Calculations on C substituting for N (site 1 of 8) in SiGe5N8 in Pm (1 in 16) with DFT (r2SCAN) yield a calculated maximum gap around the Fermi energy of 1.346 eV and a calculated energy gap between occupied and unoccupied states of 1.346 eV.

With DFT (PBEsol), we obtain for W₂MoO₉ in #65 a volume per atom of 15.0 A^3/atom.

With DFT (r2SCAN), we obtain for MgSnSTe in #160 (remark: doubtful: it includes the strain energy of another functional's geometry) a formation enthalpy of -0.73 eV per atom.

With DFT (PBEsol), we obtain for Mg4SnGeSi2N8 in P1 a hole eff. mass (directional harmonic avg.) of 1.930 mₑ and an energy relative to the composition-weighted average of Mg₂GeSiN₄ and Mg₂SnSiN₄ in their Pc forms of 7.863 meV atom⁻¹.

With HSE06@PBE, we obtain for a Cl-for-O substitution in ilmenite-type LiAsO₃ (1 out of 24) a net spin magnetization integrated over the cell of 1 μB and a largest local spin magnetic moment μ_spin of 0.240 μB.

Calculations on LuReNiAl(110) in #216 (6.7 Å thick layer) with DFT (PBEsol) yield a specific surface energy of 1.69 J m-2.

Experiment gives Mg0.25Zn0.75O (alloy, wurtzite, P63mc) a band gap of 3.8 eV (film, 300 K, optical absorption). Calculations on the (11-20) surface of MgZn3O4 in P3m1 (6.5 Å film) with HSE06@PBE yield a calculated bandgap of 3.56 eV.

With HSE06@PBE, we obtain for a neutral O-site vacancy (next to 1 Ge) in Hf₂GeSiO₈ in #119 (36 atoms per supercell) a calculated maximum gap around the Fermi energy of 4.985 eV and a calculated energy gap between occupied and unoccupied states of 4.985 eV.